{"formula": "S2Se4Ti2V", "sg": "P3m1, #156", "xc": "r2SCAN+D3(BJ)", "mass density [g/cc]": 4.608, "mean distance to the closest neighbouring atom [Å]": 2.499, "a-axis lattice constant [Å]": 3.383, "cell length c [Å]": 19.15, "V-site bond length averaged over the 6 nearest neighbours [Å]": 2.420}
{"formula": "NaCl-type americium phosphide", "xc": "PBEsol", "average electron speed at the Fermi level [10⁵ m/s]": 1.641, "DOS spin polarization near E_F [%]": 98.67, "maximum spin magnetic moment on a single atom [μB]": 5.738}
{"formula": "Ni3Ti", "sg": "Pmmn, #59", "case": "under 5 GPa", "xc": "r²SCAN", "longest Ti bond length in the first coordination shell [Å]": 2.565, "dilatation ΔV/V [%]": -2.269}
{"formula": "lead monoxide", "sg": "Amm2, #38", "xc": "GW (G0W0 from r2SCAN)", "calculated band-gap energy [eV]": 1.95, "expt.": "PbO (phase not stated): band gap 2.76 eV"}
{"formula": "As2Ga2PSb", "sg": "P3m1, #156", "xc": "r²SCAN", "atomic volume [Å3/atom]": 25.1}
{"formula": "Y3Li4Ge4", "sg": "Immm", "xc": "r²SCAN", "atomic volume [Å3/atom]": 18.7}
{"formula": "Cu4O3", "sg": "I41/amd", "xc": "MS-B86bl", "net magnetization [μB/atom]": 0.28}
{"formula": "MgY2SiO6", "sg": "R-3", "xc": "MACE-MPA-0 (machine-learned potential)", "stiffness matrix element C44 [GPa]": 64.29, "ν_H": 0.285, "polycrystalline P-wave velocity [km/s]": 7.010, "transverse elastic wave velocity in the polycrystal [km/s]": 3.845, "Debye temperature derived from elastic moduli [K]": 580.7}
{"formula": "rhombohedral sulphur", "sg": "R-3, #148", "xc": "GW (G0W0 from PBEsol)", "calculated band-gap energy [eV]": 3.82, "expt.": "S (Fddd): band gap 2.5 eV"}
{"formula": "Hf4ZrS5Se5", "sg": "P3m1", "xc": "r2SCAN+D3(BJ)", "a-axis lattice constant [Å]": 3.698, "cell length c [Å]": 30.20, "mass density [g/cc]": 6.316, "mean distance to the closest neighbouring atom [Å]": 2.596}
{"formula": "CoPd2PtSi5", "sg": "P3m1, #156", "case": "uniaxial [0001] strain of +3%, laterally clamped", "xc": "HSEsol+SOC", "electronic DOS in a window of about ±0.2 eV centered on the Fermi energy [states/eV per atom]": 0.272, "strain energy E_s [meV atom⁻¹]": 9.577, "σ_uniaxial (tensile > 0) [GPa]": 6.588}
{"formula": "Al2Ga2P3Sb", "sg": "Cm, #8", "xc": "PBEsol", "remark": "doubtful", "orientationally averaged electronic relative permittivity ε_r,∞": 10.76, "isotropically averaged refractive index n(λ → ∞)": 3.280}
{"formula": "Hf2Ir3Ni3", "sg": "Pmmm, #47", "case": "(010)-plane biaxial strain: -0.75%", "xc": "MS-PBEl", "calculated band-gap energy [eV]": 0.00}
{"formula": "CoGeTi", "sg": "P-62m, #189", "case": "under 10 GPa", "xc": "r²SCAN", "R(589 nm) [%]": 57.05, "n(589 nm)": 3.676, "n(193 nm)": 2.009, "optical extinction coefficient at a wavelength of 193 nm": 1.952}
{"formula": "HgNa4P2", "sg": "R-3m, #166", "xc": "PBEsol", "remark": "without LO-TO splitting", "highest-frequency Γ mode without LO–TO splitting [cm⁻¹]": 339, "expt.": "highest zone-centre phonon 350 cm⁻¹ (powder, far-infrared absorption)"}
{"formula": "Ag9Au", "sg": "Pmmm", "xc": "GFN1-xTB (tight binding)", "lowest ω_opt(Γ) (< 0 if imaginary) [cm⁻¹]": 26.36}